Q: What does GGA-PBE give for Cu3Au-type TiPt3 (+1% biaxial strain parallel to (110), zero out-of-plane strain)?
A: The theoretical bandgap energy is 0.00 eV.

Task: estimate the revPBE result for lead(II) zirconate (PbZrO3) (space group Pm-3m) (at the lattice parameters of PbTiO3).
Answer: theoretical smallest direct gap 2.514 eV

Task: estimate the PET-MAD-S 1.6 (machine-learned potential) result for hcp elemental iron (+0.5% biaxial strain parallel to (0001)).
Answer: lowest ω_opt(Γ) (< 0 if imaginary) 246.3 cm^-1

Task: estimate the GGA-PBEsol result for ordered ZnS0.25Se0.75 (space group R3m).
Answer: lowest ω_opt(Γ) (< 0 if imaginary) 43.39 cm^-1

Task: estimate the GGA-PBE result for WCr3O8 (space group Cmmm) (remark: doubtful: it includes the strain energy of another functional's geometry).
Answer: formation energy from the elements -2.07 eV per atom

Q: What does GGA-PBEsol give for Ta2NbMoC4 (space group C2/m) (+0.75% biaxial strain parallel to (100))?
A: The largest Mo–ligand distance in the first coordination shell is 2.229 Å and the perpendicular strain ε⊥ along the (100) normal is -0.591 %.

Q: What does PET-OMat-S (machine-learned potential) give for TaVC2 (space group R-3m)?
A: The mean atomic volume is 10.2 Å³ per atom.

Q: What does GGA-PBEsol give for magnetite (triiron tetraoxide) (-2% uniaxial strain parallel to [001])?
A: The magnetic moment is 0.57 Bohr magnetons per atom.
Measurements on unstrained Fe3O4 (inverse spinel, Fd-3m) find a saturation moment per atom of 0.586 μB (low temperature).

Q: What does MACE-MPA-0 (machine-learned potential) give for Al4P3As (space group Cm) (+3.6% biaxial strain in the (001) plane)?
A: The mean atomic volume is 22.0 Å³ per atom.

Task: estimate the LDA result for manganese(IV) oxide (MnO2) (space group Fd-3m).
Answer: maximum local spin moment 2.708 Bohr magnetons
Experiment gives MnO2 (P42/mnm) an ordered moment of 2.34 μB (for Mn).

Task: estimate the B3LYP result for gallium monoarsenide (GaAs) (space group Pa-3) (at the lattice parameters of InAs) (remark: doubtful: the run may have ended in a false, metastable or unconverged electronic or spin state).
Answer: theoretical bandgap energy 0.53 eV
As measured, unstrained GaAs (F-43m) has a band gap of 1.42 eV (298 K, direct).

Q: What does GGA-PBE give for Sc3InN4 (space group C2/m) (at 1.5 GPa) (remark: without LO-TO splitting)?
A: The maximum zone-center phonon frequency (no LO-TO splitting) is 602 cm^-1.

Task: estimate the r²SCAN result for Nb2TaCN2 (space group I4mm).
Answer: theoretical bandgap energy 0.00 eV

Q: What does PBE+D3(BJ) give for WReS2Se2 (space group P3m1)?
A: The mean atomic volume is 18.2 Å³ per atom.

Q: What does GGA-PBEsol give for BeS2 (space group Cccm) (+3% biaxial strain parallel to (001))?
A: The directionally averaged hole effective mass (harmonic mean) is 0.271 m_0, the elastic strain energy is 12.18 meV atom⁻¹ and the mean in-plane stress σ∥ (positive = tensile) is 2.998 GPa.

Task: estimate the GW (G0W0 from PBE) result for GeSn3S4 (space group Cm) (at 2 GPa).
Answer: theoretical bandgap energy 0.44 eV
In the lab, Ge0.25Sn0.75S (Pnma) shows a band gap of 1.27 eV (nanostructure, diffuse reflectance).

Task: estimate the SevenNet-l3i5+D3(BJ) (machine-learned potential) result for Mg2Ga2O5 (space group P21/m).
Answer: Hill shear modulus 47.24 GPa, modulus of elasticity (Hill average) 123.4 GPa, isotropic Poisson ratio (VRH) 0.306, longitudinal acoustic velocity (polycrystalline average) 6.407 km/s, transverse elastic wave velocity in the polycrystal 3.388 km/s and θD^el 492.2 K

Task: estimate the PET-MAD-S 1.6 (machine-learned potential) result for MgGePAs (space group R3m).
Answer: formation energy from the elements -0.19 eV per atom

Task: estimate the GGA-PBE result for KLiNb2O6 (space group R3).
Answer: density 4.169 g/cc, average nearest-neighbor distance 1.984 Å, cell parameter a 5.642 Å, c-axis length 14.21 Å and average distance from the K site to its 6 nearest neighbors 2.769 Å

Q: What does PET-OMAD-S+D3(BJ) (machine-learned potential) give for Hf2SiN4 (space group I-42d)?
A: The bulk modulus B is 197 GPa.

Q: What does AM05+U give for YCuOS (space group Pmm2) (remark: doubtful: the gap is so narrow that the bands may be crossed or inverted)?
A: The theoretical bandgap energy is 0.11 eV.

Task: estimate the GGA-PBE result for HfZr3O8 (space group P-4m2) (-4.5% biaxial strain in the (001) plane, other dimensions held).
Answer: electron band mass 0.96 m_0

Task: estimate the LDA result for W2S3Se (space group Pmc21) (remark: doubtful: it includes the strain energy of another functional's geometry).
Answer: relative energy vs. Pmn21 ordering -0.341 meV atom⁻¹

Q: What does rigid-ion Morse (force field) give for Mg2ZnO3 (space group P-3m1) (-0.5% uniaxial strain along [0001])?
A: The elastic strain energy is 0.201 meV atom⁻¹ and the uniaxial stress (tension positive) is -1.373 GPa.

Q: What does revPBE give for Co3NiGeSi3 (space group R3) (+2% biaxial strain in the (0001) plane)?
A: The electronic density of states near the Fermi level (within about 0.2 eV) is 0.396 states/eV per atom.

Q: What does SevenNet-0 (machine-learned potential) give for NbZrTi2O8 (space group I-4m2) (remark: without LO-TO splitting)?
A: The maximum zone-center phonon frequency (no LO-TO splitting) is 806 cm^-1.

Task: estimate the PET-OMat-S (machine-learned potential) result for Mn2AuAl (space group P4/mmm).
Answer: mean atomic volume 15.0 Å³ per atom

Q: What does GGA-PBE give for RuCo5 (space group P-3m1)?
A: The electronic density of states near the Fermi level (within about 0.4 eV) is 1.058 states/eV per atom, the degree of spin polarisation around EF is -44.66 % and the maximum local spin moment is 1.670 Bohr magnetons.

Q: What does GGA-PBEsol give for lanthanum copper oxide (La2CuO4) (space group I4/mmm) (at the lattice parameters of Nd2CuO4) (remark: doubtful)?
A: The electronic density of states near the Fermi level (within about 0.2 eV) is 0.163 states/eV per atom.

Task: estimate the GGA-PBE result for a two-dimensional structure of Bi3Sb3Se2STe6 (+4.5% in-plane uniaxial strain perpendicular to the shortest lattice vector) (remark: doubtful).
Answer: ionisation energy 5.87 eV

Q: What does GGA-PBE give for lanthanum lutetium oxide (LaLuO3) (space group R-3c)?
A: The lowest ω_opt(Γ) (< 0 if imaginary) is -110.3 cm^-1.

Q: What does SCAN give for B2NSb (space group R3m)?
A: The electronic density of states near the Fermi level (within about 0.2 eV) is 0.181 states/eV per atom and the average vF is 4.337 10⁵ m/s.